First-principles data

Mg2Mn3AlS8 (magnesium manganese aluminum sulfide) [R-3m, no. 166]
functional: SevenNet-0 (machine-learned potential)
atomic volume: 19.5 Å3/atom

ZrNb3Mo2N6 (zirconium niobium molybdenum nitride) [P3m1, no. 156]
functional: PET-OMAD-S (machine-learned potential)
heat of formation: -1.03 eV/atom

intermetallic SrHf5 [P2/m, no. 10], +0.75% uniaxial strain along [010]
functional: r²SCAN
atomic volume: 25.3 Å3/atom

GeSiO4 [C2221]
functional: optB88-vdW
CBM effective mass: 0.53 m₀

MgZn2Te3 (magnesium zinc telluride) [Cm, no. 8], +2% uniaxial strain along [100]
functional: GGA-PBEsol
atomic volume: 29.9 Å3/atom

intermetallic CoZn [P6/mmm, no. 191], spins ferromagnetic
functional: GGA-PBEsol
magnetic moment per atom: 0.65 μB per atom

Pb2SnTiS6 (lead tin titanium sulfide) [Pm, no. 6]
functional: r²SCAN
remark: doubtful: it includes the strain energy of another functional's geometry
total-energy difference E − E_Pmm2: -5.74 meV per atom

PbHfO2S [P4/mmm], at 6 GPa
functional: GGA-PBEsol
min. optical phonon freq. at Γ (imag. as negative): -119.4 cm-1

Li2Na2TeSe3 [P3m1, no. 156]
functional: GGA-PBE
atomic volume: 24.4 Å3/atom

CaSnO3 (calcium stannate) [R3m, no. 160], at 8 GPa
functional: LDA
volume change: -4.707 %

Cu5FBr4 [I4/mmm, no. 139], at 6 GPa
functional: WC
atomic volume: 16.9 Å3/atom

Cu2InGaO4 [P-3m1]
functional: WC
elastic stiffness constant C33: 422.4 GPa
elastic stiffness constant C44: 17.63 GPa
polycrystalline Poisson's ratio ν (Hill average): 0.376
longitudinal sound speed in the polycrystalline material: 5.713 km/s
transverse acoustic velocity vT in polycrystalline form: 2.551 km/s
Debye temperature from elastic constants: 369.9 K

Pb5C4Ge [R3m, no. 160], at 0.5 GPa
functional: GGA-PBEsol
density of states within about 0.2 eV of the Fermi energy: 0.192 states/eV per atom

BiSbSTe2, 2D sheet, +4.5% biaxial strain in its plane
functional: GGA-PBE
remark: without LO-TO splitting
highest phonon wavenumber at q = 0 (without LO–TO splitting): 206 cm-1

MgCd2ZnO4 [Pm], -0.8% biaxial strain in the (100) plane
functional: PBE+D4
direction-averaged hole mass mh (harmonic mean): 0.384 m₀

In2GaAlS6 (indium gallium aluminum sulfide) [Cm, no. 8]
functional: MACE-MPA-0+D3(BJ) (machine-learned potential)
bulk elastic modulus: 66 GPa

MAX-phase Ti2CGe, -2.25% uniaxial strain along [0001]
functional: LAK
remark: doubtful
DOS at the Fermi level: 0.354 states/eV per atom

Ga2AlSb3 (gallium aluminum antimonide) [P6_3mc, no. 186]
functional: PW91
remark: doubtful: it includes the strain energy of another functional's geometry
relative energy vs. the P3m1 ordering with 17% heteroatomic pairs: 0.684 meV per atom

rock-salt CdS [Fm-3m]
functional: LDA
atomic volume: 19.0 Å3/atom
experiment: CdS (F-43m): volume = 24.81 Å³/atom (diffraction)

HgCdSbCl [P3m1, no. 156], at 0.5 GPa
functional: PBE+D4
density of states within about 0.2 eV of the Fermi energy: 0.224 states/eV per atom

ReMoS3Se [Pmm2, no. 25], -2.4% biaxial strain in the (010) plane
functional: rev-vdW-DF2
longest Se–neighbour distance in the first coordination sphere: 2.542 Å
strain perpendicular to the (010) plane: 1.617 %

GeInSbSe4, 2D sheet
functional: HSE06@PBE
ionization potential: 5.59 eV

Hf2ZrTiO8 (hafnium zirconium titanium oxide) [Pmm2, no. 25]
functional: SevenNet-0 (machine-learned potential)
atomic volume: 11.1 Å3/atom

ordered Mg0.4Zn0.6O [R3m, no. 160], -3% uniaxial strain along [0001]
functional: rigid-ion Morse (force field)
atomic volume: 11.7 Å3/atom

TaWS8 (tantalum tungsten sulfide) [P422, no. 89]
functional: PET-OMat-S (machine-learned potential)
shear modulus (VRH average): 38.04 GPa
E_VRH: 95.17 GPa
elastic stiffness constant C11: 130.3 GPa
elastic stiffness constant C12: 38.61 GPa
elastic stiffness constant C13: 17.49 GPa
elastic stiffness constant C33: 166.3 GPa

InGaSe2, sheet
functional: WC
theoretical Eg: 1.78 eV

NbWSe4 (niobium tungsten selenide) [P-6m2, no. 187], -4.5% uniaxial strain along [1-100], other dimensions held
functional: GFN1-xTB (tight binding)
remark: doubtful: it relaxed to a cell whose proportions differ from the given one's by over 8%
theoretical Eg: 0.00 eV

BaSrZrTiO6 [Pmm2]
functional: LDA
CBM effective mass: 0.58 m₀

cubic barium zirconate [Pm-3m, no. 221], +2.4% uniaxial strain along [111], other dimensions held
functional: GGA-PBE
theoretical Eg^dir: 3.335 eV
experiment: unstrained BaZrO3 (cubic perovskite, Pm-3m): smallest direct gap = 4.86 eV (UV-visible transmittance)

intermetallic MnCoNi6 [P4/mmm, no. 123], -3% uniaxial strain along [001]
functional: GGA-PBE
magnetic moment per atom: 1.12 μB per atom

ScInAsCl [R3m, no. 160]
functional: rev-vdW-DF2
CBM effective mass: 1.17 m₀

Pb3ZrNb2O9 (lead zirconium niobium oxide) [P4mm, no. 99], +0.8% uniaxial strain along [001]
functional: r²SCAN
density of states within about 0.4 eV of the Fermi energy: 0.285 states/eV per atom
E_strained − E_unstrained: 0.544 meV per atom
uniaxial tensile stress (negative in compression): 1.654 GPa